When Lu2Si2O7 (Fd-3m) is calculated with B3LYP, the calculated E_g (direct) is 7.499 eV. Experimentally, Lu2Si2O7 (C2/m) has an optical gap of 7.15 eV (10 K, exciton peak in synchrotron VUV luminescence excitation).
When InGaB2As4 (P1) (-0.75% equibiaxial strain in (001)) is calculated with evGW0@r2SCAN, the calculated E_g (direct) is 0.667 eV.
When C6F8O4 (P-1) is calculated with B3PW91, the calculated E_g (direct) is 4.908 eV.
We ran M05-2X on CsPbSiO3F (P-6m2) and found that its calculated E_g (direct) is 7.867 eV.
We ran TASK on C6H10INO2 (P-1) (under an applied pressure of 2 GPa) and found that its calculated E_g (direct) is 4.559 eV.
We ran HSE06 hybrid DFT on cadmium metasilicate (P21/c) (-1% strain applied along the [010] axis) and found that its calculated E_g (direct) is 4.459 eV. Experiment gives unstrained CdSiO3 (P21/c) a band gap of 5.1 eV (powder, 10 K, synchrotron UV-VUV luminescence excitation edge).
When fluorine (I4/m) is calculated with DFT-LDA, the calculated E_g (direct) is 3.096 eV.
When C12H10P2Te2 (P1) (under an applied pressure of 6 GPa) is calculated with DFT-LDA, the calculated E_g (direct) is 0.357 eV.
We ran r2SCAN meta-GGA on Ba6HfTi3O14 (Amm2) (fixed Ba6HfZr3O14 cell) and found that its calculated E_g (direct) is 2.154 eV.
We ran GW (G0W0@r2SCAN) on SnCd5SeTe5 (Pm) and found that its calculated E_g (direct) is 1.323 eV.
We ran DFT (PBEsol) on AuAgCl6 (P312) (+2.25% equibiaxial strain in (0001)) (remark: doubtful: the gap is so narrow that the bands may be crossed or inverted) and found that its calculated E_g (direct) is 0.183 eV.
We ran PBEsol+SOC on Fr3HBr2 (P-3m1) (fixed Fr3HCl2 cell) and found that its calculated E_g (direct) is 2.869 eV.
We ran rev-vdW-DF2 on SnAu2F8 (P-1) and found that its calculated E_g (direct) is 1.457 eV.
When K2ScTlCl6 (R3) is calculated with TASK, the calculated E_g (direct) is 4.674 eV.
When Na2AgBi3ZrS8 (C2/m) is calculated with DFT (PBEsol), the calculated E_g (direct) is 1.471 eV.
We ran HSE03 on tetracyanoethylene (P21/c) and found that its calculated E_g (direct) is 3.050 eV.